Sr2Sc2O5 in P4/mmm, lattice parameters set to Ba2Sc2O5 values; B3LYP; theoretical smallest direct gap: 3.749 eV
CuInAl3GaS8 in R3m; DFT-PBEsol; theoretical smallest direct gap: 0.762 eV
LiIrSSe in R3m; PBE0; theoretical smallest direct gap: 2.637 eV
Pd3Nb2O8 in P-1; rVV10; theoretical smallest direct gap: 0.521 eV
2H-tungsten disulphide in P63/mmc, uniaxial [11-20] strain of +2%; r2SCAN+rVV10; theoretical smallest direct gap: 1.787 eV [lab value: unstrained WS2 (P63/mmc): smallest direct gap 1.98 eV (300 K, A exciton transition energy, exciton binding not added)]
SrAs2O6 in C2/m; r2SCAN+D3(BJ)-ATM; theoretical smallest direct gap: 3.380 eV
γ-CsPbI3 in Pnma, +1% biaxial strain in the (001) plane, other dimensions held; DFT-HSE06; theoretical smallest direct gap: 3.303 eV; strain energy per atom: 0.682 meV/atom; ⟨σ∥⟩ (tension positive): 0.222 GPa
strontium orthovanadate (Sr3V2O8) in R-3m; HISS+SOC; theoretical smallest direct gap: 6.459 eV [lab value: band gap 3.75 eV (powder, UV-vis diffuse reflectance)]
RbScSbH in P3m1; HSEsol; theoretical smallest direct gap: 2.439 eV
CdPbSSe in P-6m2, lattice parameters set to MgPbSSe values; DFT-HSE06; theoretical smallest direct gap: 1.264 eV
strontium metatantalate (SrTa2O6) in C2/m; DFT-PBEsol; theoretical smallest direct gap: 4.060 eV [lab value: SrTa2O6 (orthorhombic, Pnma): band gap 4.4 eV]
Sn2PtS3Se3 in Cm; DFT-HSE06; theoretical smallest direct gap: 1.896 eV
Ba2Zn2PSbF2 in P4mm; r2SCANh; theoretical smallest direct gap: 0.641 eV
Sc3Al2GaN6 in P3m1; HISS; theoretical smallest direct gap: 4.802 eV; harmonic mean of the directional hole effective masses: 0.724 mₑ
SnSi4C5 in R3m; LAK; theoretical smallest direct gap: 2.806 eV
PbSi5C6 in Pmm2; DFT-PBEsol; theoretical smallest direct gap: 0.686 eV